Simulation summary

formula & space group & case & method & result & experiment \\
\hline
Mg2Sc2N2SO & I4/mmm & - & OFR2 & conduction-band effective mass 0.29 m_e & - \\
OsCsF$_6$ & No. 148 & -3% uniaxial strain along [1-100] & GGA-PBEsol & calculated bandgap energy 1.26 eV & - \\
NaRb$_2$P & No. 194 & - & vdW-DF3-opt2 & calculated bandgap energy 0.23 eV & - \\
AlGaS$_3$ & No. 9 & +1.5% uniaxial strain along [001], other dimensions held & r²SCAN & softest optical mode frequency at q = 0 (negative if unstable) 83.34 cm-1; ⟨ε$_∞$⟩ 4.913; zero-frequency electronic refractive index (directional average) 2.217 & - \\
Pt$_8$NiFe & No. 10 & - & GGA-PBEsol & mixing enthalpy with respect to R$\bar{3}$m FePt$_4$ and R$\bar{3}$m NiPt$_4$ -15.28 meV atom⁻¹; VRH Poisson's ratio 0.356; v$_L$ (polycrystal) 4.447 km s⁻¹; transverse sound velocity v$_t$ of the polycrystalline aggregate 2.104 km s⁻¹; θ$_D$ from the mean sound velocity 290.0 K & - \\
ordered Mg$_{0.5}$Cd$_{0.5}$Se & No. 26 & - & r²SCAN & formation energy per atom -1.12 eV/atom & - \\
Si$_7$C & No. 115 & - & LAK & volume 17.6 Å³/atom & - \\
ordered Mg$_{0.25}$Zn$_{0.75}$O & No. 215 & at 2 GPa & HSE06+BSE & refractive index at λ = 589 nm from the Bethe–Salpeter equation 2.129 & - \\
Ru$_3$V$_2$Zr & No. 123 & - & GGA-PBEsol & in-plane ρ$_0$ × λ (⊥ c) 8.756 10⁻¹⁶ Ω m²; ρλ along the c-axis 12.74 10⁻¹⁶ Ω m²; VRH Poisson's ratio 0.349; v$_L$ (polycrystal) 5.932 km s⁻¹; transverse sound velocity v$_t$ of the polycrystalline aggregate 2.858 km s⁻¹; θ$_D$ from the mean sound velocity 392.7 K & - \\
AlGaNP & No. 160 & - & r²SCAN & formation energy per atom -0.52 eV/atom & - \\
CF$_5$NS$_2$ & No. 2 & at 3 GPa & r2SCAN+D3(BJ) & unit cell dimension a 4.540 angstrom; b-axis length 6.889 angstrom; c lattice constant 7.288 angstrom; mass density 2.716 g/cm³; mean NN distance 1.498 angstrom; min. N–1NN distance 1.217 angstrom & CF5NS2 (P-1): a = 4.851, b = 7.407, c = 7.946 Å (single crystal, low-temperature single-crystal X-ray diffraction, on the paper's own axes) \\
Pt$_3$Ru$_2$ & No. 166 & +1.6% biaxial strain in the (0001) plane & r²SCAN & softest optical mode frequency at q = 0 (negative if unstable) 52.72 cm-1 & - \\